Measurements on ZnS (P63mc) find a band gap of 3.87 eV. Within PBE+D3(BJ), wurtzite ZnS in P63mc is found to have a calculated minimum direct band gap of 2.066 eV.